Computed values

Compound  Symmetry  Case  Functional  Vacuum work function [eV]  experimental value
WMoN<sub>2</sub>(11-20)  P3m1, #156  7.3 Å film  LDA  4.30  -
elemental gallium-I(001)  -  4.6 Å film  GGA-PBE  4.26  Ga (Cmce): work function 4.2 eV